Crystal & Space group & Case & Method & Remark & Result & experiment \\
\hline
AgCu$_2$ & I4/mmm, tetragonal & $\mathrm{Ag_{Cu}}^{0}$ defect, 27-atom cell & r2SCAN & - & mean outward shift of the defect site's first shell of neighbours 0.065 Å; largest shift of a host atom 0.241 Å & - \\
Au$_6$Ag$_{15}$Zn$_{10}$Ni$_2$ & C2/m, monoclinic & middle pair & r2SCAN & - & density of states within about 0.4 eV of the Fermi level 0.327 states/eV per atom & - \\
SrCa$_2$Pd$_2$ & P4/mbm, tetragonal & $\mathrm{Ni_{Pd}}$ defect, 1 in 12 & r2SCAN & - & density of states within about 0.4 eV of the Fermi level 0.422 states/eV per atom & - \\
Ti$_3$Au$_4$Al (100) & I4/mmm, tetragonal & 6.6 Å film & PBEsol & - & surface energy 1.6 J/m² & - \\
CdZn2Se3 & I-4m2 & Ag substituting for Cd, 1 in 5 & r2SCAN & - & substitution energy 2.0 eV & - \\
Ga$_6$PAs$_2$Sb$_3$ & P1, triclinic & $\mathrm{V_{Ga}}^{0}$ defect (site 2 of 6), 24-atom cell & r2SCAN & - & mean outward shift of the defect site's first shell of neighbours -0.240 Å; largest shift of a host atom 0.353 Å & - \\
Sc$_2$RhPd & P4/mmm, tetragonal & - & HSE06 & - & calculated band gap 0.0 eV & - \\
Y$_2$ScAs$_2$ & P4/mbm, tetragonal & $\mathrm{P_{As}}$ defect, 1 in 12 & r2SCAN & - & substitution energy -0.1 eV & - \\
In$_2$GaBSb$_4$ & Pmm2, orthorhombic & $\mathrm{Cd_{In}}$ defect, 1 in 8 & r2SCAN & - & density of states within about 0.4 eV of the Fermi level 0.182 states/eV per atom & - \\
(100)-oriented RuCrO4 surface & Cmmm & film 12.6 angstroms in thickness & r2SCAN & doubtful & density of states within about 0.2 eV of the Fermi level 0.307 states/eV per atom; spin polarisation near the Fermi level 60.70 %; largest spin moment on one atom 2.190 μB & - \\
Sr$_2$CuCrO$_3$S & P4/nmm, tetragonal & $\mathrm{Ni_{Cu}}$ defect, 25% Ni & HSEsol & - & net spin moment of the cell 13 μB; largest spin moment on one atom 2.482 μB & - \\
Li$_2$PtH$_6$ (lithium hexahydridoplatinate(IV)) & Fm$\bar{3}$m, cubic & (111)-oriented surface, 15.3 Å film & PBEsol & - & electron affinity 3.2 eV & - \\
EuIn$_2$Ir$_4$Ge$_4$ (100) & I$\bar{4}$2m, tetragonal & 10.4 Å film & HSE06 & - & calculated band gap 0.0 eV & bulk EuIn2Ir4Ge4 (I-42m): band gap = 0.26 eV (optical) \\
In$_8$N$_5$As$_3$ & P3m1, trigonal & $\mathrm{V_{In}}^{0}$ defect (site 7 of 8), 48-atom cell & PBEsol+D3(BJ) & doubtful & density of states within about 0.4 eV of the Fermi level 0.180 states/eV per atom & - \\
Ba2LaRuO6 & R-3 & Ta incorporated on the Ba sublattice (Ta_Ba), 1-in-6 replacement & HSE06 & doubtful & calculated widest gap near the Fermi level 0.798 eV; calculated gap between filled and empty levels 0.798 eV & - \\
Ba$_3$Hf$_2$MnO$_9$ & P$\bar{3}$m1, trigonal & $\mathrm{V_{Ba}}^{0}$ defect (site 2 of 2), 30-atom cell & BEEF-vdW & - & calculated widest gap near the Fermi level 1.125 eV; calculated gap between filled and empty levels 0.000 eV & - \\